Simulation summary

We ran DFT-PBE on substitutional Zn on the Ga site (site 1 of 2) in ordered Ga0.5Al0.5As [C2] (16.7% Zn) and found that its unit-cell edge length a is 12.87 Å, its unit-cell parameter b is 5.746 Å, its lattice parameter c is 8.103 Å, its doped-site bond distance d_avg, averaged over the 4 nearest neighbours is 2.470 Å and its relative change in mean atomic volume is -0.401 %.
When wulfenite (PbMoO4) [I4_1/a] is calculated with DFT-r2SCAN, the unit-cell edge length a is 5.455 Å and the lattice parameter c is 12.07 Å. In experiments on it, a = 5.435, c = 12.11 Å (wulfenite).
We ran DFT-PBEsol on Cs2SnI6 [Fm-3m] and found that its unit-cell edge length a is 11.55 Å, its mass density is 4.943 g/cc, its average nearest-neighbor distance is 3.142 Å and its mean bond length at the Cs site for 12-fold coordination is 4.083 Å. When Cs2SnI6 (Fm-3m) is measured, a = 11.642 Å (cubic K2PtCl6 type, 300 K, powder XRD).
We ran DFT-PBE on a film, in (010) orientation, of AuCuSn2 (about 11 Å thick ({0001} on the underlying hexagonal axes)) and found that its unit-cell edge length a is 4.342 Å, its unit-cell parameter b is 7.452 Å, its average nearest-neighbor distance is 2.678 Å and its thickness excluding van der Waals radii is 10.37 Å.
We ran PBE+D3(BJ) on demicheleite-(Cl) (BiSCl) [Pnma] and found that its unit-cell edge length a is 7.774 Å, its unit-cell parameter b is 3.987 Å and its lattice parameter c is 9.776 Å. Measurements on it find a = 7.7, b = 4, c = 9.87 Å (diffraction, on the paper's own axes).
When ordered LaGe0.5Si0.5 [Amm2] is calculated with DFT-PBE, the unit-cell edge length a is 4.066 Å, the unit-cell parameter b is 4.598 Å and the lattice parameter c is 11.32 Å.
We ran DFT-PBE on Mn3Al [Fm-3m] (remark: not the ground state; doubtful: the run may have ended in a false, metastable or unconverged electronic or spin state) and found that its unit-cell edge length a is 5.712 Å, its mass density is 6.837 g/cc, its average nearest-neighbor distance is 2.473 Å and its smallest interatomic separation is 2.473 Å. Experiment gives Mn3Al (Fm-3m) a = 5.79 Å (film, 50 nm, X-ray diffraction).
When ordered In0.75Ga0.25As [R3m] is calculated with DFT-PBE, the unit-cell edge length a is 4.298 Å and the lattice parameter c is 42.11 Å.
When In2AlPAs2 [P3m1] is calculated with DFT-PBE, the unit-cell edge length a is 4.206 Å, the lattice parameter c is 10.31 Å, the mass density is 4.599 g/cc, the average nearest-neighbor distance is 2.533 Å and the smallest interatomic separation is 2.472 Å.
When AgAl [R-3m] is calculated with DFT-PBEsol, the unit-cell edge length a is 2.917 Å, the lattice parameter c is 13.20 Å, the mass density is 6.909 g/cc, the average nearest-neighbor distance is 2.770 Å and the smallest interatomic separation is 2.770 Å.
When TaW [Cmmm] is calculated with DFT-PBE, the unit-cell edge length a is 3.241 Å, the unit-cell parameter b is 4.628 Å, the lattice parameter c is 4.544 Å, the mass density is 17.77 g/cc, the average nearest-neighbor distance is 2.791 Å and the smallest interatomic separation is 2.791 Å.
When SnBi2Se3 [Immm] is calculated with DFT-PBE, the unit-cell edge length a is 4.695 Å, the unit-cell parameter b is 6.115 Å, the lattice parameter c is 11.86 Å, the mass density is 7.546 g/cc, the average nearest-neighbor distance is 3.057 Å and the mean bond length at the Se site for 6-fold coordination is 3.065 Å.
We ran PBE+D3(BJ) on Bi3SbTe6 [Pm] and found that its unit-cell edge length a is 7.547 Å, its unit-cell parameter b is 4.353 Å, its lattice parameter c is 10.35 Å, its mass density is 7.625 g/cc, its average nearest-neighbor distance is 3.065 Å and its β (conventional cell) is 104.0 degrees.
When substitutional C on the N site in WN [P6_3mc] (1 in 18) is calculated with DFT-PBE, the unit-cell edge length a is 2.929 Å, the lattice parameter c is 6.413 Å, the doped-site bond distance d_avg, averaged over the 4 nearest neighbours is 2.052 Å and the relative change in mean atomic volume is 0.424 %.
We ran DFT-PBE on Mn3AlC [Pm-3m] and found that its unit-cell edge length a is 3.807 Å, its mass density is 6.131 g/cc, its average nearest-neighbor distance is 2.061 Å and its mean bond length at the Al site for 12-fold coordination is 2.692 Å. Experimentally, it has a = 3.869 Å (powder, X-ray diffraction).
We ran DFT-PBEsol on CdSnF6 [R-3] (under +1.2% of biaxial strain in the (0001) plane) and found that its unit-cell edge length a is 5.410 Å and its lattice parameter c is 14.69 Å. Measurements on unstrained CdSnF6 (R-3) find a = 5.37, c = 14.47 Å (diffraction).
When AlB2-type YB2 is calculated with DFT-PBEsol, the unit-cell edge length a is 3.274 Å, the lattice parameter c is 3.823 Å, the mass density is 5.172 g/cc, the average nearest-neighbor distance is 2.156 Å and the mean bond length at the Y site for 12-fold coordination is 2.688 Å. Experiment gives YB2 (P6/mmm) a = 3.304, c = 3.846 Å (AlB2 type) and a density of 5.05 g/cm³ (AlB2 type, calculated from the unit cell).
We ran DFT-PBE on In substituting for Sn (next to 1 Si and 3 Sn) in Sn2GeSi [R3m] (1 in 14) and found that its unit-cell edge length a is 4.278 Å, its lattice parameter c is 21.93 Å, its doped-site bond distance d_avg, averaged over the 4 nearest neighbours is 2.727 Å and its relative change in mean atomic volume is -0.659 %.
When substitutional Pt on the Cr site in NaCrSe2 [R-3m] (14.3% Pt) is calculated with DFT-PBEsol, the unit-cell edge length a is 3.731 Å, the lattice parameter c is 20.27 Å, the doped-site bond distance d_avg, averaged over the 6 nearest neighbours is 2.542 Å and the relative change in mean atomic volume is 0.876 %.
We ran DFT-PBE on Co substituting for Cd in Pd5CdSe [P4/mmm] (1 in 4) and found that its unit-cell edge length a is 4.046 Å, its lattice parameter c is 7.102 Å, its doped-site bond distance d_avg, averaged over the 12 nearest neighbours is 2.791 Å and its relative change in mean atomic volume is -1.371 %.
When TiSn3S4Se4 [Cm] is calculated with DFT-r2SCAN, the unit-cell edge length a is 12.64 Å, the unit-cell parameter b is 7.576 Å and the lattice parameter c is 7.396 Å.
When MoH [P4_2/mmc] is calculated with DFT-PBE, the unit-cell edge length a is 2.962 Å and the lattice parameter c is 4.335 Å.
When a film, in (100) orientation, of ZrO2 (about 9 Å thick) is calculated with DFT-PBE, the unit-cell edge length a is 3.611 Å, the unit-cell parameter b is 5.266 Å, the average nearest-neighbor distance is 2.059 Å and the thickness excluding van der Waals radii is 7.372 Å.
We ran DFT-r2SCAN on substitutional Zn on the In site in ordered Al0.5In0.5 [P4/mmm] (1 in 16) (remark: doubtful: the k-mesh, or the interpolation on it, may be too coarse) and found that its unit-cell edge length a is 3.066 Å, its lattice parameter c is 4.429 Å and its relative change in mean atomic volume is -2.178 %.